1. LaFeF<sub>6</sub> (Fm-3m, no. 225), (110) plane strained biaxially by -0.8%: GGA-PBEsol net spin moment 0.62 μ_B/atom
2. Ca<sub>6</sub>MgCd<sub>3</sub>Ga<sub>2</sub> (I4mm, no. 107): SevenNet-0 (machine-learned potential) volume 27.7 Å^3/atom
3. Ta<sub>4</sub>Cr<sub>3</sub> (P6/mmm, no. 191), under uniaxial strain of +2.4% in the [0001] direction: HSE06 hybrid DFT lowest ω<sub>opt</sub>(Γ) (< 0 if imaginary) 99.80 1/cm
4. V<sub>6</sub>GaSb (Pm-3, no. 200): optB86b-vdW density of states N(E) averaged over approximately E<sub>F</sub> ± 0.2 eV 1.647 states/eV per atom
5. L12 Ni<sub>3</sub>Ge: HISS density of states N(E) averaged over approximately E<sub>F</sub> ± 0.4 eV 0.418 states/eV per atom
6. Mg<sub>2</sub>HgSTe<sub>2</sub> (Imm2, no. 44): GGA-PBEsol (remark: doubtful) mean electronic dielectric constant ε<sub>∞</sub> 7.146, static refractive index n(0) averaged over directions 2.673
7. VCrIr<sub>3</sub>Co<sub>3</sub> (P-6m2, no. 187): optB88-vdW (remark: doubtful) net spin moment 0.15 μ_B/atom
8. CeSnO<sub>4</sub> (P4/mmm, no. 123), SL with (m, n) = (1, 1): LAK computed bandgap 1.30 eV
9. LuTaGe<sub>4</sub> (Amm2, no. 38): GGA-PBEsol (remark: doubtful: it relaxed to a cell whose proportions differ from the given one's by over 8%) volume 17.6 Å^3/atom
10. AgCNS (C2/c, no. 15): r2SCAN meta-GGA (remark: doubtful: it relaxed to a cell whose proportions differ from the given one's by over 8%) ε<sub>s</sub> 10.9
11. Ag<sub>3</sub>VTe<sub>4</sub> (P-43m, no. 215), +2% biaxial strain parallel to (110), zero out-of-plane strain: PET-OMat-S (machine-learned potential) E<sub>strained</sub> − E<sub>unstrained</sub> 4.151 meV atom⁻¹, half-trace of the in-plane stress tensor (compression negative) 0.855 GPa
12. Al<sub>6</sub>WO<sub>12</sub> (R-3, no. 148): DSH computed bandgap 5.80 eV
13. Pd<sub>2</sub>Cu<sub>2</sub>Zn (I4/mmm, no. 139), cell parameters taken from Pd<sub>2</sub>Au<sub>2</sub>Zn: optB88-vdW density of states N(E) averaged over approximately E<sub>F</sub> ± 0.2 eV 0.313 states/eV per atom
14. NbV3Ni2 (Fmm2): PET-OMat-S (machine-learned potential) ΔH<sub>f</sub> -0.06 eV/atom
15. Nb<sub>4</sub>CP<sub>2</sub>N (P-3m1, no. 164): PET-OMat-S (machine-learned potential) volume 13.8 Å^3/atom
16. LaPdSi (I41md), +0.75% uniaxial strain along [110]: PBEsol+DMFT maximum PM-phase persistent d-shell moment 0.014 μB, instantaneous d-shell moment (maximum over sites) 0.754 μB, quasiparticle mass renormalisation 1.007
17. In3P2As (Pmn21): HSE06 hybrid DFT computed lowest direct bandgap 0.979 eV
18. MnSnF<sub>6</sub> (P-1, no. 2): evGW0@r2SCAN computed bandgap 5.43 eV
19. ScPdCu (I4mm, no. 107): GGA-PBEsol volume 15.5 Å^3/atom
20. ordered Sc<sub>0.5</sub>Al<sub>0.5</sub>N (P4/nmm, no. 129): HSE06 hybrid DFT computed lowest direct bandgap 1.288 eV
21. ZnPt5 (C2/m): r2SCAN meta-GGA average of the 12 shortest interatomic distances from the Zn site 2.736 angstrom
22. Ag<sub>3</sub>VSe<sub>4</sub> (P-43m, no. 215): PET-MAD-S 1.6+D3(BJ) (machine-learned potential) ΔH<sub>f</sub> -0.32 eV/atom
23. W<sub>2</sub>MoGeC<sub>4</sub> (P3m1, no. 156), +1% biaxial strain parallel to (11-20), zero out-of-plane strain: r2SCAN meta-GGA mean nearest-neighbour (NN) spacing 2.002 angstrom, distance from carbon to the closest atom in its first coordination shell 1.954 angstrom, maximum distance from C to its first-shell neighbors 2.116 angstrom
24. ordered Cd<sub>0.25</sub>Zn<sub>0.75</sub>Se (R3m, no. 160): Stillinger-Weber (force field) volume 23.9 Å^3/atom
25. BaBeAsH (P3m1, no. 156): MACE-MPA-0 (machine-learned potential) G<sub>VRH</sub> 39.48 GPa, isotropic Young's modulus in the Voigt–Reuss–Hill (VRH) scheme 96.34 GPa, elastic stiffness coefficient c<sub>11</sub> 119.5 GPa, elastic stiffness coefficient c<sub>12</sub> 33.68 GPa, elastic stiffness coefficient c<sub>13</sub> 32.15 GPa, elastic stiffness coefficient c<sub>33</sub> 87.16 GPa
26. ordered Mg<sub>0.4</sub>Cd<sub>0.6</sub>Te (I-4m2, no. 119): TASK computed bandgap 2.68 eV; vs observed: Mg0.4Cd0.6Te (alloy, F-43m): band gap 2.35 eV (film, 5 K)
27. ordered Ge<sub>0.125</sub>Si<sub>0.875</sub> (Pmm2, no. 25): GFN1-xTB (tight binding) volume 22.3 Å^3/atom
28. Co<sub>2</sub>NiPt<sub>2</sub>Cu (I4/mmm, no. 139): HSE06 hybrid DFT ΔH<sub>f</sub> -0.34 eV/atom
29. Sc4HfRu (P4/mmm): DFT-LDA ΔH<sub>f</sub> -0.21 eV/atom
30. BaTi2P2 (I4/mmm): GGA-PBEsol volume 21.2 Å^3/atom
31. ZnPb<sub>4</sub>Se<sub>2</sub>Te<sub>3</sub> (I-4m2, no. 119), cell parameters taken from ZnHg<sub>4</sub>Se<sub>2</sub>Te<sub>3</sub>: r2SCAN+rVV10+SOC density of states N(E) averaged over approximately E<sub>F</sub> ± 0.2 eV 0.157 states/eV per atom
32. Sc<sub>2</sub>ZnGeO<sub>6</sub> (R3, no. 146): r2SCAN meta-GGA (remark: without LO-TO splitting) top zone-centre optical mode 671 1/cm